HSE06 hybrid DFT gives β-Mn2V2O7 (space group C2/m) a volume of 12.9 Å³ per atom. When it is measured, the volume is 12.85 Å³/atom (diffraction). r2SCANh gives monoclinic Cd4S6Si (space group Cc) a theoretical least direct gap of 2.60 eV, a density of 4.34 g/cm³ and an energy above competing phases of -6 meV/atom. In the lab, it shows a band gap of 2.75 eV (monoclinic) and a density of 4.41 g/cm³ (monoclinic, direct density measurement). r2SCAN+D3 gives triclinic MgF2·5H2O (space group P-1) a density of 1.71 g/cm³ and an energy above competing phases of 27 meV/atom. r2SCAN meta-GGA predicts that trigonal Ga2Mn2S5 (space group P-3m1) has a largest atomic moment of 4.27 μB, a magnetisation of 0.00 T and a lead of parallel spins over the best other order of -57 meV per magnetic atom. DFT (PBE) gives cubic CFe3Li (space group Pm-3m) a magnetic moment of 1.00 μB per atom. PBE force theorem, mean field predicts that rhombohedral Co15Y2Zn2 (space group R-3m) (transition: Curie) has a mean-field Curie temperature by the force theorem of 1255 K. DFT (PBE) gives LiMnO (space group I4/mmm) a volume of 11.7 Å³ per atom. r2SCAN+rVV10 gives rhombohedral Li5SbSnZn (space group R3m) a volume of 17.1 Å³ per atom. r2SCAN+rVV10 predicts that Hg4CdO5 (space group C2) has a theoretical least direct gap of 1.39 eV. r2SCAN meta-GGA gives antiperovskite CCo3Mg a formation energy of 0.05 eV per atom. the RPA on formation and cohesion (on PBEsol's orbitals) gives α-MoSi2 (space group I4/mmm) a formation energy by the RPA of -0.46 eV per atom and a cohesive energy by the RPA of 5.49 eV per atom. When it is measured, the formation enthalpy is -134 kJ/mol (298 K). PBEsol, harmonic predicts that tetragonal LiP2Rb2Y (space group P-4m2) has a lowest optical phonon at Γ (negative if imaginary) by PBEsol of 63 cm⁻¹, a highest phonon at Γ without the LO shift by PBEsol of 337 cm⁻¹, a lowest phonon among the waves that double the cell (negative if imaginary) by PBEsol of 32 cm⁻¹, a most imaginary phonon (negative, or 0 if there is none) by PBEsol of 0 cm⁻¹, a top of the phonon spectrum by PBEsol of 362 cm⁻¹ and a mean phonon frequency by PBEsol of 168 cm⁻¹.